Simulation summary

HgTe [P3221]
functional: PBE+D3(BJ)
volume: 30.2 Å³/atom
experiment: HgTe (F-43m): volume = 33.85 Å³/atom (diffraction)

KInCu₂O₄ [Amm2, #38]
functional: PBEsol
volume: 12.9 Å³/atom

Sn5Ge3 [Cm], Cm order with 38% unlike pairs
functional: MACE-MPA-0 (machine-learned potential)
volume: 31.0 Å³/atom

In₂CTe [R3m, #160], +2% biaxial strain in the (0001) plane
functional: MACE-MPA-0 (machine-learned potential)
volume: 25.9 Å³/atom